Calculated properties

According to r²SCAN, NaPt$_{3}$Ga$_{2}$(30$\bar{3}$1) surface (#191) has a surface energy σ of 1.23 J/m².
According to r²SCAN+U, CrTaO$_{4}$ (chromium tantalate) (#109) has a D$_{calc}$ of 7.54 g cm⁻³ and a ΔE vs. competing phases of -21 meV/atom.
At the HSEsol level, SnMoO4 (I41md) (remark: without LO-TO splitting) shows a highest optical phonon frequency at Γ of 777 cm-1. As measured, SnMoO4 (P213) has a highest zone-centre phonon of 911 cm⁻¹ (nanostructure, Raman).
At the r²SCAN+U level, MnVO4 (C2/c) (temperature: 300) (remark: without scattering by spins) shows a lattice thermal conductivity along the most conductive direction at 300 K (BTE, r2SCAN+U) of 11.38 W m-1 K-1, a r2SCAN+U BTE mean phonon thermal conductivity at 300 K neglecting phonon-isotope scattering of 8.17 W m-1 K-1, a r2SCAN+U phonon thermal conductivity in the a direction at 300 K from Boltzmann transport theory of 9.58 W m-1 K-1, a b-axis κ$_{L}$ at 300 K from the phonon BTE with r2SCAN+U of 8.63 W m-1 K-1 and a phonon thermal conductivity in the c direction at 300 K from the BTE with r2SCAN+U force constants of 5.78 W m-1 K-1.